Simulation summary

Task: estimate the MACE-MPA-0 (machine-learned potential) result for orthorhombic CoNi₇Al₈ (No. 47).
Answer: B0 173 GPa

Q: What does PET-OMAD-S (machine-learned potential) give for In6Al2P7As (P3m1)?
A: The B0 is 66 GPa.

Q: What does r2SCAN give for tetragonal ZrSiTe (zirconium silicon telluride) (No. 129) (remark: doubtful: it relaxed to a cell whose proportions differ from the given one's by over 8%)?
A: The B0 is 42 GPa.
Measurements on it find a bulk modulus of 40.9 GPa (single crystal, high-pressure single-crystal X-ray diffraction).

Task: estimate the PET-OMat-S+D3(BJ) (machine-learned potential) result for monoclinic NaMg₄LaP₄ (No. 10).
Answer: B0 58 GPa

Task: estimate the MACE-MPA-0 (machine-learned potential) result for YAlO3 (R32).
Answer: B0 174 GPa
Experimentally, YAlO3 (GdFeO3-type perovskite, Pnma) has a bulk modulus of 192 GPa (isothermal, from high-pressure compression).

Task: estimate the PBEsol result for zincblende magnesium telluride.
Answer: B0 36 GPa

Task: estimate the PBE result for SiC7 (P-43m).
Answer: B0 333 GPa

Q: What does optB88-vdW give for monoclinic MoSnTe₄ (No. 10)?
A: The B0 is 33 GPa.

Task: estimate the PBEsol result for SnTiO3 (Pm-3m) (on the lattice of SnZrO3).
Answer: B0 82 GPa
In the lab, SnTiO3 (R-3) shows a bulk modulus of 23 GPa (synchrotron powder diffraction in a diamond anvil cell to 19 GPa).

Q: What does PBE give for Mg2TiSiO6 (R3)?
A: The B0 is 175 GPa.

Task: estimate the r²SCAN+rVV10 result for 1T-tantalum(IV) selenide (No. 164).
Answer: B0 43 GPa
Experimentally, TaSe2 (phase not stated) has a bulk modulus of 44 GPa.

Task: estimate the PBE result for orthorhombic Mg₃ZnO₄ (No. 65).
Answer: B0 155 GPa

Q: What does PBE give for cubic WZn₃ (No. 221)?
A: The B0 is 169 GPa.

Q: What does PBEsol give for tetragonal InB₂AlN₄ (No. 115)?
A: The B0 is 243 GPa.

Task: estimate the SevenNet-l3i5 (machine-learned potential) result for monoclinic Pb₆HgZnTe₈ (No. 10).
Answer: B0 21 GPa

Task: estimate the PET-OMat-S (machine-learned potential) result for orthorhombic HfTi₂VSi₄ (No. 47).
Answer: B0 133 GPa

Q: What does MACE-MPA-0 (machine-learned potential) give for cubic TiRuTe (No. 216) (lattice fixed to that of TiFeTe)?
A: The B0 is 304 GPa.

Task: estimate the PET-OMat-S (machine-learned potential) result for Fe (Fm-3m).
Answer: B0 108 GPa
Experimentally, Fe (α, bcc, Im-3m) has a bulk modulus of 173 GPa (single crystal, 298 K, derived from measured single-crystal elastic constants).

Q: What does SevenNet-0 (machine-learned potential) give for monoclinic Ta₅CrC₃Si₃ (No. 8)?
A: The B0 is 214 GPa.

Task: estimate the PBE result for trigonal TiMo₂N₃ (No. 164).
Answer: B0 322 GPa

Q: What does r2SCAN give for CaCdGeP2 (P63mc)?
A: The B0 is 56 GPa.

Q: What does r2SCAN give for tetragonal ZnHg₄S₅ (No. 119)?
A: The B0 is 62 GPa.

Task: estimate the rigid-ion Morse (force field) result for orthorhombic Ba₂SrZr₃O₉ (No. 65).
Answer: B0 181 GPa

Q: What does SevenNet-l3i5+D3(BJ) (machine-learned potential) give for monoclinic Cu₂InAlO₄ (No. 10)?
A: The B0 is 159 GPa.